First-principles data

[DFT (PBEsol)] ordered Ga₀.₄Al₀.₆N [No. 160]: hole conductivity effective mass (directional harmonic mean) = 0.566 m0, Voigt–Reuss–Hill shear modulus = 113.4 GPa, VRH Young's modulus = 285.4 GPa, C11 = 386.6 GPa, C12 = 120.2 GPa
[GW (G0W0 from HSE06)] PbZrO₄ [No. 109]: calculated band gap = 2.4 eV
[SevenNet-0 (machine-learned potential)] monoclinic CaGe₂O₅, biaxially strained by +1% in the (001) plane: E_strain = 1.651 meV atom⁻¹, average in-plane stress (σxx + σyy)/2 (tensile > 0) = 2.202 GPa
[DFT (PBEsol)] Rh₂Mo [No. 71]: bulk elastic modulus = 297 GPa
[DFT (PBEsol)] c-BN, +0.75% shear, axes [110] and [001]: E_strain = 0.471 meV atom⁻¹, shear stress component = 3.422 GPa
[WC] Cu10InSn [C2/m]: electronic DOS in a window of about ±0.4 eV centered on the Fermi energy = 0.286 states/eV per atom
[MS-PBEl] NiCo₃V₂ [No. 65]: heat of formation = -0.2 eV per atom
[DFT-LDA] CoC2N2S2 [C2/m] (remark: doubtful): mean atomic volume = 14 Å3/atom [experiment: volume 16.55 Å³/atom (2 K, diffraction)]
[GFN1-xTB (tight binding)] ordered Ge₀.₂₅Si₀.₇₅ [No. 10]: mean atomic volume = 23 Å3/atom
[DFT (r2SCAN)] CrLa₂CaO₆ [No. 148]: magnetic moment = 0.2 μB/atom
[GAM] IrMn₃ [No. 221]: magnetic moment = 3.3 μB/atom
[N12] RhCu5 [P2/m]: mean atomic volume = 12 Å3/atom
[DFT-LDA] tetrataenite (FeNi), biaxially strained by +1% in the (110) plane: electronic DOS in a window of about ±0.2 eV centered on the Fermi energy = 0.604 states/eV per atom, mean carrier speed at the Fermi energy = 4.692 10⁵ m/s, degree of spin polarisation around EF = -39.22 %, largest local spin magnetic moment μ_spin = 2.661 μ_B, E_strain = 1.722 meV atom⁻¹, average in-plane stress (σxx + σyy)/2 (tensile > 0) = 2.341 GPa [experiment: unstrained FeNi (alloy, Fm-3m): ordered moment 2.6 μB (for Fe, neutron diffuse scattering)]
[DFT (r2SCAN)] Ni₂AuW [No. 119]: frequency of the lowest Γ-point optical mode (negative values denote imaginary frequencies) = 120.8 1/cm
[r2SCAN+D3(BJ)] AlBAs2 [R3m], at 10 GPa: calculated band gap = 0.5 eV
[PET-OMAD-S (machine-learned potential)] Sn₂InPtBa [No. 44], biaxially strained by +0.8% in the (001) plane: mean atomic volume = 27 Å3/atom
[DFT (PBEsol)] Y2Ir2In [Immm], +1.5% biaxial strain in the (100) plane: mean atomic volume = 21 Å3/atom
[GAM] AlGaIn₂P₄ [No. 156], under 6 GPa (remark: without LO-TO splitting): highest phonon wavenumber at q = 0 (without LO–TO splitting) = 468 1/cm
[hybrid DFT (HSE06)] Nb₃Ti [No. 225] (remark: doubtful: it includes the strain energy of another functional's geometry): heat of formation = 0.1 eV per atom
[r2SCAN+SOC] Al₂B₃P₄As [No. 160]: mean atomic volume = 15 Å3/atom
[hybrid DFT (HSE06)] Na2Li2BaP2 [R-3m]: calculated band gap = 1.6 eV
[hybrid DFT (HSE06)] Zn₂LaMg₂ [No. 69]: electronic DOS in a window of about ±0.4 eV centered on the Fermi energy = 0.635 states/eV per atom
[DFT (r2SCAN)] ordered Mg₀.₇₅Zn₀.₂₅Cl₂ [No. 5] (remark: doubtful: it relaxed to a cell whose proportions differ from the given one's by over 8%): mean electronic dielectric constant ε∞ = 2.427, mean long-wavelength refractive index = 1.558
[RS-DDH+SOC] CdSrBaF₆ [No. 44]: calculated band gap = 9.3 eV
[PET-OMat-S+D3(BJ) (machine-learned potential)] Ga₃InTe₂Se₂ [No. 160]: heat of formation = -0.4 eV per atom
[DFT (r2SCAN)] InAl₂Y₆Li₃ [No. 71] (remark: without LO-TO splitting): highest phonon wavenumber at q = 0 (without LO–TO splitting) = 326 1/cm
[DFT (PBEsol)] MgCu2Zn3 [P6/mmm]: mean atomic volume = 15 Å3/atom
[DFT (r2SCAN)] HfSiO₄ [No. 216]: mean atomic volume = 23 Å3/atom [experiment: HfSiO4 (I41/amd): volume 10.73 Å³/atom (diffraction)]
[MACE-MPA-0 (machine-learned potential)] NiAs-type AlP [No. 194], under 8 GPa: mean atomic volume = 15 Å3/atom
[DFT (r2SCAN)] Ce2TiAlO6 [R-3]: heat of formation = -3.5 eV per atom
[DFT (r2SCAN)] SnZnF₆ [No. 149]: density = 4.882 g/cm^3, mean nearest-neighbour distance = 1.984 Å, a-axis lattice constant = 4.969 Å, unit cell dimension c = 4.742 Å, mean distance between the zinc site and the 6 closest atoms = 2.027 Å
[DFT (r2SCAN)] Ba₂Cs₂AsSb [No. 99]: mean atomic volume = 50 Å3/atom